Calculated properties

Nb₁₁RuSi₂₄ (C222, no. 21) | DFT-PBEsol | mass density 5.83 g/cm^3 | energy relative to competing phases 16 meV atom⁻¹ | electronic density of states at the Fermi level N(E_F) 0.37 per eV per atom
FeGe₃ (P1̄, no. 2) | DFT-r2SCAN | mass density 7.17 g/cm^3 | energy relative to competing phases 277 meV atom⁻¹ | cohesive energy E_c 3.82 eV per atom | electronic density of states at the Fermi level N(E_F) 0.24 per eV per atom
CaO (Cmcm, no. 63) | r²SCAN, without spin-orbit coupling, over all directions | electron effective mass 0.57 m₀ [expt.: CaO (phase not stated): electron mass 0.68 m_e (700 to 800 K, polaron, Hall mobility)]
La₂SiF₂ (P3̄m1, no. 164) | r²SCAN+rVV10 | mean atomic volume 22.1 Å3/atom
LiGdHg4Cd6Te6Se6 (P1) | r²SCAN+rVV10 | mean atomic volume 31.5 Å3/atom
Ag₈Ru₈O₂₇ (P1̄, no. 2) | DFT-r2SCAN | mass density 5.73 g/cm^3 | energy relative to competing phases 141 meV atom⁻¹ | cohesive energy E_c 4.10 eV per atom | electronic density of states at the Fermi level N(E_F) 0.23 per eV per atom
Na6MgScAl3SnO12 (C2), (10-2) surface | DFT-r2SCAN | ionisation energy 5.10 eV
π-SnSe (P2₁3, no. 198) | r²SCAN+rVV10 | formation energy -0.46 eV per atom [expt.: SnSe (Pnma): formation enthalpy -89.96 kJ/mol, or -0.4662 eV/atom]
M-type LuTaO4 (C2/c) | G0W0 with spin-orbit coupling | computed energy band gap 6.30 eV
KNaNb2Te4 (P-3m1) | DFT-HSE06 | computed energy band gap 0.98 eV
calcite-type FeBO3 (R-3c) | r²SCAN+U | overpotential for water oxidation to O₂ 1.10 V | ΔG(OH* → O*) 2.33 eV | OH* binding free energy ΔG_OH 2.05 eV | unsigned offset of the step free energy ΔG(OH → O) from 1.6 eV 0.73 eV
zinc blende HgTe, face: (1 0 0) | r²SCAN+rVV10 | weighted surface energy γ̄ (Wulff shape) 0.25 J m-2 | percentage of total facet area from the dominant form in the equilibrium morphology 53 % | Wulff shape flatness 1 | elongation of the equilibrium morphology 1 | sphericity Ψ of the equilibrium particle shape 0.93 | nanoparticle formation energy (size 5 nm) -0.091 eV per atom
SnV₂I₆ (P3̄1m, no. 162) | r²SCAN+rVV10 | mean atomic volume 34.8 Å3/atom
Cu3SbSe4 (I-42m), (001) surface | r²SCAN+rVV10 | electron work function 4.95 eV
Sc₃InO₆ (R3, no. 146) | DFT-HSE06 | computed minimum direct energy gap 5.67 eV
GeNbO₃F (P2₁/c, no. 14) | r²SCAN+rVV10 | mean atomic volume 13.7 Å3/atom
TbMoSi (Pmmn, no. 59) | DFT-PBEsol (remark: 4f moments left out) | net spin moment 0.00 μB/atom
ZnBeSe₂ (Pna2₁, no. 33), As on the Se site (As_{Se}) | the study of a defect (r²SCAN+rVV10, against HSE06's band edges, with one trapped carrier's self-interaction removed) | defect formation energy at mid-gap under the most favorable growth conditions 0.12 eV
Li₄Co₅Ge₃O₁₆ (P2, no. 3), neutral O vacancy defect (v_{O}) | r²SCAN+U | change in net spin moment caused by a single vacancy 0.00 μ_B
BiRhO₃ (Cmcm, no. 63), (130) slab | DFT-r2SCAN | surface energy γ 0.95 J m-2
Sr₃BSbN₂ (P2₁2₁2₁, no. 19) | DFT-HSE06 | computed energy band gap 1.23 eV
Li₃Ta₈Ir₈Al₃Sn₅ (Pmm2, no. 25) | DFT-PBEsol | shear modulus G 90 GPa | elastic modulus 233 GPa
Zr₃Fe₄Al₁₂ (P6₃/mmc, no. 194) | DFT-r2SCAN | shear modulus G 95 GPa | elastic modulus 224 GPa
Mg2Ni3Al2 (I4/mmm) | DFT-r2SCAN | mean atomic volume 13.8 Å3/atom